With SevenNet-0 (machine-learned potential), we obtain for BaSrCo₂O₆ (P4/mmm, no. 123) (initial space group P4/mmm) a lowest optical phonon at the zone centre (negative if imaginary) of -282.9 cm⁻¹.
With r2SCAN, we obtain for MgCdHg₂Se₄ (P3m1, no. 156) ((0001) in-plane biaxial strain of -3%, no out-of-plane cell relaxation) an energy relative to the unstrained cell of 19.96 meV/atom and a mean in-plane stress, positive in tension of -3.846 GPa.
With PBEsol, we obtain for La₂PtNi (Pmc2₁, no. 26) an energy of formation of -0.7 eV per atom.
With HSE06+D3, we obtain for As4Se5 (P21/m) a volume of 29 Å³ per atom.
With WC, we obtain for Ti3Se5 (C2/c) an energy of formation of -1.2 eV per atom.
With MS-B86bl, we obtain for diarsenic triselenide (As₂Se₃) (C2/m, no. 12) (1.5 GPa) (remark: doubtful) a hole mass (harmonic mean over directions) of 0.322 m_e.
Calculations on triiron tetraselenide (Fe₃Se₄) (C2/m, no. 12) (-3% [100] uniaxial strain, lateral dimensions fixed) with PBEsol yield a mean distance to the nearest neighbour of 2.327 Å, a shortest distance from Fe to its first shell of neighbours of 2.302 Å and a longest distance from Fe to its first shell of neighbours of 2.998 Å.
With rVV10+U, we obtain for Rb2UBr6 (Fm-3m) a net moment of 0.2 μB per atom.
With PET-OMat-S (machine-learned potential), we obtain for SnZnS₂ (P3̄m1, no. 164) a volume of 21 Å³ per atom.
Calculations on Co₂Cu₅Ni₅ (C2/m, no. 12) (ε_biax = +0.75% in the (001) plane) with PBEsol yield a spin polarisation near the Fermi level of -53.41 %, a largest spin moment on one atom of 1.730 μB, an energy relative to the unstrained cell of 0.807 meV/atom and a mean in-plane stress, positive in tension of 1.595 GPa.
Calculations on CaInNO (Pca2₁, no. 29) with HSE12 yield a calculated band gap of 2.3 eV.
With HSE06+D3(BJ), we obtain for C₆H₁₀N₂₂O₄ (P1̄, no. 2) a calculated band gap of 4.2 eV.
With HSE06@PBE, we obtain for BaSe₂Mo₂O₁₁ (Cmc2₁, no. 36) ((010) in-plane biaxial strain of +2.25%, no out-of-plane cell relaxation) a calculated band gap of 4.2 eV.
Calculations on pyrochlore bismuth tin oxide (+2% [110] uniaxial strain) with PET-MAD-S 1.6+D3(BJ) (machine-learned potential) yield a volume of 14 Å³ per atom.
Calculations on BaTa₂S₆ (C2/m, no. 12) with r2SCAN yield a hole mass (harmonic mean over directions) of 0.598 m_e.
Calculations on Na₃LuCl₆ (R3̄, no. 148) with PBEsol yield a bulk modulus of 23 GPa.
With PBEsol, we obtain for EuAuAg (C2/m, no. 12) a mean distance from the Eu site to its 16 nearest neighbours of 3.422 Å.
Calculations on LaMnSbO₆ (P312, no. 149) (ε_biax = -1% in the (0001) plane) with HISS yield a calculated band gap of 5.0 eV.
Calculations on W₂HfS₂Se₄ (P3m1, no. 156) with HSE06+D3(BJ) yield a density of states within about 0.2 eV of the Fermi level of 0.058 states/eV per atom.
When C3S8 (P-1) at ambient pressure is measured, the volume is 20.98 Å³/atom (diffraction). With r²SCAN+rVV10, we obtain for C₃S₈ (P1̄, no. 2) (4.5 GPa) a volume of 17 Å³ per atom.
With PBEsol, we obtain for MgRhCo₂C (P4/mmm, no. 123) a density of states within about 0.2 eV of the Fermi level of 0.669 states/eV per atom, a spin polarisation near the Fermi level of -56.27 %, a largest spin moment on one atom of 0.509 μB, a magnetocrystalline anisotropy (positive for an easy axis) of -0.038 meV/atom, a magnetocrystalline anisotropy per volume (positive for an easy axis) of -0.539 MJ/m³ and an orbital moment of the most magnetic element of 0.004 μB.
Calculations on strontium hexafluorogermanate (SrGeF₆) (Fm3̄m, no. 225) with r2SCAN yield a volume of 19 Å³ per atom.
Calculations on C₁₄H₄F₆N₄ (P1̄, no. 2) with PET-MAD-S 1.6+D3(BJ) (machine-learned potential) yield an energy of formation of -0.5 eV per atom.
With PBEsol, we obtain for TiNb₅B₃ (R3, no. 146) an energy of formation of -0.3 eV per atom.